Calculated properties

Ca2Zr2Ni3O8 (space group I4/mmm)
functional: PBEsol
DOS within ~0.4 eV of EF: 0.480 states/eV per atom

ordered W₀.₅Mo₀.₅S₀.₅Se₁.₅ (space group P3m1, trigonal)
functional: PBE
calculated Eg (direct): 1.425 eV

LaBi₂ (space group Cmmm, orthorhombic)
functional: PBEsol
E_f: -0.77 eV/atom

NaAg2BN2 (space group I4/mmm)
functional: PBEsol
mass density: 5.489 g/cc
mean nearest-neighbour distance: 1.935 angstrom
unit-cell edge length a: 3.996 angstrom
c: 10.52 angstrom
average distance from the Na site to its 20 nearest neighbors: 3.138 angstrom

GaB3As3Sb (space group Pmm2)
functional: PBEsol
mass density: 5.557 g/cc
mean nearest-neighbour distance: 2.173 angstrom
unit-cell edge length a: 3.590 angstrom
lattice parameter b: 3.597 angstrom
c: 10.38 angstrom
average distance from the B site to its 4 nearest neighbors: 2.168 angstrom

tantalum metal (space group Im3̄m, cubic)
functional: PBEsol
compression modulus: 209 GPa
expt.: bulk modulus = 196 GPa (single crystal, 298 K, ultrasonic pulse superposition)

In4GaAlP6 (space group Cm), +1.5% uniaxial strain along [100]
functional: PBEsol
d_max from P to its first coordination shell: 2.540 angstrom
strain averaged over the two transverse directions: -0.498 %

Mn₆AuAlC₂ (space group P4/mmm, tetragonal)
functional: PET-OMat-S (machine-learned potential)
volume per atom: 11.6 Å³/atom

ordered Sn₀.₂₅Si₀.₂₅Ge₀.₅ (space group C2/m, monoclinic), -1% biaxial strain in the (001) plane
functional: PW91
calculated bandgap: 0.00 eV

β-silicon carbide
functional: MEAM (force field)
volume per atom: 10.4 Å³/atom
expt.: volume = 10.35 Å³/atom (diffraction)

ordered SnS₀.₂Se₀.₈ (space group R3̄m, rhombohedral), on the lattice of Ge5SSe4
functional: PBEsol
remark: doubtful
DOS within ~0.2 eV of EF: 0.108 states/eV per atom

ordered W₀.₅Mo₀.₅N (space group P3m1, trigonal), +0.75% uniaxial strain along [0001]
functional: r2SCAN
DOS within ~0.2 eV of EF: 0.631 states/eV per atom
strain-induced change in total energy: 0.911 meV/atom
σ (uniaxial, tension positive): 3.466 GPa

ordered AlTe₀.₅Se₀.₅ (space group R3m, rhombohedral)
functional: LDA
remark: without LO-TO splitting
maximum zone-center phonon frequency (no LO-TO splitting): 446 cm⁻¹

Ca₂SrTi₃O₉ (space group Amm2, orthorhombic), -3% uniaxial strain along [100]
functional: PBEsol
unit-cell edge length a: 3.735 angstrom
lattice parameter b: 16.57 angstrom
c: 5.573 angstrom
mass density: 4.385 g/cc
mean nearest-neighbour distance: 1.974 angstrom
minimum distance from Ca to its nearest neighbors: 2.389 angstrom

LaTiPb (space group P6₃/mmc, hexagonal)
functional: PBEsol
volume per atom: 24.4 Å³/atom

gallium antimonide (space group P4/mmm, tetragonal)
functional: PBEsol
DOS within ~0.2 eV of EF: 0.475 states/eV per atom
⟨vF⟩: 10.18 10⁵ m/s

Hf₅N₅O₂ (space group C2/m, monoclinic), -1.5% uniaxial strain along [010], other dimensions held
functional: vdW-DF2
DOS within ~0.4 eV of EF: 0.114 states/eV per atom
strain-induced change in total energy: 4.467 meV/atom
σ (uniaxial, tension positive): -7.552 GPa

RuCoNiSi6 (space group P3m1)
functional: PET-OMat-S (machine-learned potential)
elastic constant C44: 47.96 GPa

SnGeO4 (space group P21/c), -0.75% biaxial strain in the (100) plane
functional: PBE
d_max from Ge to its first coordination shell: 1.971 angstrom
strain perpendicular to the (100) plane: 0.529 %

Sc₂Sn₂O₇ (space group Fd3̄m, cubic)
functional: r2SCAN
remark: doubtful: it includes the strain energy of another functional's geometry
E_f: -2.68 eV/atom

GaAl2N3 (space group P3m1)
functional: PBE
calculated Eg (direct): 2.781 eV
expt.: GaAl2N3 (alloy, P63mc): band gap = 4.87 eV (film, optical transmittance and reflectance)

ordered Ba₀.₅Ca₀.₅MnBi₂ (space group P4mm, tetragonal)
functional: WC
remark: not the ground state
spin polarisation in the vicinity of the Fermi level: -15.27 %
maximum local spin moment: 3.708 μB

ε-titanium monoxide
functional: LDA
mass density: 5.393 g/cc
mean nearest-neighbour distance: 1.985 angstrom
unit-cell edge length a: 4.924 angstrom
c: 2.810 angstrom
smallest separation between any titanium atom and another atom: 1.945 angstrom
expt.: a = 4.994, c = 2.877 Å (single crystal, X-ray diffraction); TiO (NaCl-related): density = 4927 kg/m³

Al₆N₅As (space group P3m1, trigonal)
functional: PBE
volume per atom: 12.7 Å³/atom

ordered BaHf₀.₂₅Zr₀.₇₅O₃ (space group Im3̄m, cubic), +1% biaxial strain in the (001) plane
functional: LDA
remark: doubtful
harmonic mean of the directional hole effective masses: 1.155 mₑ

La2Ti2O7 (space group Cmc21), -2.25% biaxial strain in the (001) plane, other dimensions held
functional: rev-vdW-DF2
calculated bandgap: 2.86 eV
expt.: unstrained La2Ti2O7 (P21): optical gap = 4.0 eV

AgCuAl2 (space group P2/m), +2.4% biaxial strain in the (001) plane
functional: PBE
unit-cell edge length a: 4.742 angstrom
lattice parameter b: 2.969 angstrom
c: 4.848 angstrom
mass density: 5.952 g/cc
mean nearest-neighbour distance: 2.651 angstrom
minimum distance from Cu to its nearest neighbors: 2.651 angstrom

WVO₄ (space group Cmmm, orthorhombic)
functional: PBE
DOS within ~0.4 eV of EF: 0.532 states/eV per atom
maximum local spin moment: 0.989 μB

TiWN₂ (space group P6̄m2, hexagonal)
functional: PBE
volume per atom: 10.0 Å³/atom

B₂NP (space group P4̄m2, tetragonal)
functional: PBE
CBM effective mass: 0.29 mₑ

Ba₂MnFeO₆ (space group P4/mmm, tetragonal), -2.4% uniaxial strain along [100]
functional: PBEsol
remark: doubtful: differences from other cells or methods may come from unequal k-meshes, smearings or other settings
maximum local spin moment: 2.797 μB

zirconium orthosilicate (space group P4̄m2, tetragonal)
functional: PBEsol
mass density: 5.080 g/cc
mean nearest-neighbour distance: 1.882 angstrom
unit-cell edge length a: 3.318 angstrom
c: 5.444 angstrom
average distance from the Si site to its 4 nearest neighbors: 1.817 angstrom
expt.: ZrSiO4 (phase not stated): density = 4.56 g/cm³ (tetragonal)